DFT results

| formula | symmetry | case | functional | remark | theoretical Eg (direct) [eV] | experiment |
|---|---|---|---|---|---|---|
| AlYS3 | R32 | - | LAK | - | 2.561 | - |
| HfZrO4 | P-4m2 | +1.6% biaxial strain in the (001) plane | GW (G₀W₀@LDA) | - | 5.874 | - |
| Bi2Te3 | R-3m | - | B3LYP | - | 0.924 | smallest direct gap 0.18 eV |
| PbAg4SrO4 | C2 | +1.5% biaxial strain in the (010) plane | r2SCAN | - | 2.288 | - |
| Zn3Cd3S5Se | Cm | +0.5% biaxial strain in the (001) plane | optB88-vdW | - | 1.457 | - |
| B4PSb3 | Amm2 | - | PBEsol+D3 | - | 0.589 | - |
| Al3As2Bi | P3m1 | on the lattice of Al3As2Sb | PBEsol0 | - | 1.178 | - |
| HgZnSSe | Pmm2 | +3% biaxial strain in the (001) plane | SCAN | - | 0.438 | - |
| AlGa3As4 | Cm | - | PBEsol | - | 0.684 | Ga0.75Al0.25As (alloy, F-43m): band gap 1.81 eV (film, 300 K, direct, reflectivity) |
| zinc-blende HfC | F-43m | - | GW (G₀W₀@PBE) | doubtful: the step to a band edge, which was taken from another method's bands, may not hold here | 0.688 | - |
| Ga2NCl | - | 2D sheet | PW91 | - | 2.122 | - |
| NbLi7O6 | R3 | - | HSE06@PBE | - | 6.116 | - |
| NbAlTe4 | I222 | +2.25% shear strain between [010] and [001] | r2SCAN | - | 0.810 | - |
| AlGa3N4 | P3m1 | +1.2% biaxial strain in the (10-10) plane | PBE+D3(BJ) | - | 2.236 | AlGa3N4 (alloy, P63mc): band gap 3.95 eV (film, 106 nm, 300 K, spectroscopic ellipsometry) |
| AgCsCl2 | P-3m1 | - | rSCAN | - | 3.148 | - |
| KIF4 | I4/mcm | - | HSE06@PBE | - | 4.452 | - |
| Sb2SSe2 | P3m1 | at 3 GPa | HSE06 | - | 0.407 | Sb2SSe2 (alloy, Pnma): band gap 1.25 eV (nanostructure, optical absorption) |
| γ-InSe | R3m | +3% uniaxial strain along [0001] | PBE0@PBE | - | 1.460 | unstrained InSe (rhombohedral, R3m): smallest direct gap 1.35 eV |
| SnHfO4 | P2/c | - | LDA | - | 3.408 | - |
| TiHfBa2O6 | Fm-3m | - | HSE06 | - | 3.841 | - |
| cuprite Cu2O | - | +0.75% biaxial strain in the (001) plane | PBE0 | - | 2.828 | unstrained Cu2O (Pn-3m): band gap 2.17 eV (0 K, direct) |
| PbZrBa2O6 | P4/mmm | - | HSEsol | - | 1.784 | - |
| Al5InP6 | Pmm2 | - | HSE06@PBE | - | 2.130 | - |
| AlGaO3 | Cm | -1.6% biaxial strain in the (100) plane | PBE | - | 3.433 | AlGaO3 (alloy, R-3c): band gap 6.45 eV (film, XPS energy-loss onset) |
| orthorhombic ZnGeN2 | Pna21 | +3% biaxial strain in the (001) plane | HSE06@PBE | - | 2.819 | unstrained ZnGeN2 (Pna21): band gap 3.2 eV (powder, diffuse reflectance at room temperature) |
| GeSi5N8 | I-4 | +1.5% uniaxial strain along [110], other dimensions held | RPBE | - | 3.890 | - |
| NbTaO5 | P21/m | - | PBEsol | - | 2.719 | - |
| AlInSeTe | P3m1 | +1.6% biaxial strain in the (0001) plane, other dimensions held | GLLB-SC | - | 1.212 | - |
| H2SeO4 | P212121 | +0.5% uniaxial strain along [010] | r2SCAN+rVV10 | - | 4.258 | - |
| cubic pyrochlore Ti2Bi2O7 | - | - | PBE0 | - | 4.611 | band gap 2.9 eV (powder) |
| 19H-SiC | - | - | PW91 | - | 3.124 | SiC (3C, F-43m): smallest direct gap 6.0 eV (298 K) |
| Pb6SeTe5 | P-3m1 | +2% uniaxial strain along [11-20], other dimensions held | LAK | - | 1.171 | - |